First-principles data

BaPdSn3 in I4mm | r2SCAN+rVV10 | formation energy: -0.7 eV per atom
ThS2 in Fm-3m | r2SCAN+rVV10 | atomic volume: 25 Å³ per atom [experimental value: ThS2 (Pnma): volume 22.29 Å³/atom (diffraction)]
CoAuSn2 in P-3m1 | r2SCAN+rVV10 | ρ_calc: 10.77 g/cc | signed distance to the hull of all other phases (positive above): 23 meV atom⁻¹ | E_coh: 3.99 eV per atom | DOS at the Fermi level: 0.50 per eV per atom
ThSn2 in Cmcm, (130) surface | DFT (PBE) | surface energy: 0.9 J/m2